First-principles data

Q: What does r2SCAN meta-GGA give for Rh3Zr in P6_3/mmc?
A: The mass density is 10.88 g cm⁻³, the signed distance to the hull of all other phases (positive above) is 31 meV per atom, the atomization energy per atom is 6.21 eV/atom and the Fermi-level density of states is 0.74 per eV per atom.

Task: estimate the r2SCAN meta-GGA result for NaP2Ru2 in I4/mmm.
Answer: elastic shear modulus 65 GPa and Young's modulus (Y) 160 GPa

Task: estimate the r2SCAN meta-GGA result for imiterite (Ag2HgS2) in P2_1/c (spin-unpolarized).
Answer: calculated smallest valence-to-conduction band separation at the same k-point 0.88 eV

Task: estimate the r2SCAN meta-GGA result for As2Cs2LaNa in Ibam.
Answer: mass density 4.14 g cm⁻³, signed distance to the hull of all other phases (positive above) 1 meV per atom and atomization energy per atom 2.94 eV/atom

Task: estimate the r2SCAN+rVV10 result for Cu8Na3Se8 in P4/mmm.
Answer: volume 20 Å³/atom

Task: estimate the DFT (PBE) result for AsI3K6 in R-3.
Answer: volume 55 Å³/atom

In experiments on Mn2GeO4 (δ, Sr2PbO4 type, Pbam), the density is 5.69 g/cm³ (powder, X-ray density).
Q: What does DFT (PBE) give for Mn2GeO4 in Fd-3m?
A: The mass density is 5.14 g cm⁻³ and the atomization energy per atom is 4.89 eV/atom.

Q: What does the Bethe-Salpeter equation (on r2SCAN's bands, from HSE06's gap) give for Br5Ca2Cs in I4/mcm (gap: HSE06)?
A: The optical gap (first bright exciton, based on the HSE06 fundamental gap) is 4.69 eV.

Task: estimate the r2SCAN+rVV10 result for MnNi6Ge in Fm-3m.
Answer: mass density 9.05 g cm⁻³, signed distance to the hull of all other phases (positive above) 27 meV per atom, atomization energy per atom 4.83 eV/atom and Fermi-level density of states 0.53 per eV per atom

Q: What does r2SCAN meta-GGA give for Ag4TiTa3O12 in R-3?
A: The ΔEf is -2.2 eV/atom.

Q: What does HSE06 hybrid DFT give for Al2CrS4 in I222?
A: The calculated smallest valence-to-conduction band separation at the same k-point is 2.18 eV.

Task: estimate the r2SCAN meta-GGA result for CaFeP2 in Cccm.
Answer: maximum local moment m_max 2.23 Bohr magnetons, volume magnetization μ0M 0.00 T, magnitude of the spin polarisation of the Fermi-level density of states 0.0 % and min(E_non-FM) − EFM -31 meV per magnetic atom

Task: estimate the r2SCAN+U result for Li3CrO4 (lithium chromate(V)) in P-43m.
Answer: maximum local moment m_max 0.74 Bohr magnetons, volume magnetization μ0M 0.00 T and min(E_non-FM) − EFM -1 meV per magnetic atom

Task: estimate the r2SCAN meta-GGA result for K2LiBi in Cmcm.
Answer: ΔEf -0.6 eV/atom

Task: estimate the DFT (PBE) result for Ce2PTe in R-3m.
Answer: maximum local moment m_max 0.77 Bohr magnetons, volume magnetization μ0M 0.00 T, magnitude of the spin polarisation of the Fermi-level density of states 0.0 % and min(E_non-FM) − EFM -3 meV per magnetic atom

In experiments on BaSiF6 (R-3m), the volume is 13.08 Å³/atom (diffraction).
Task: estimate the r2SCAN+rVV10 result for BaSiF6 (barium fluorosilicate) in R-3.
Answer: volume 13 Å³/atom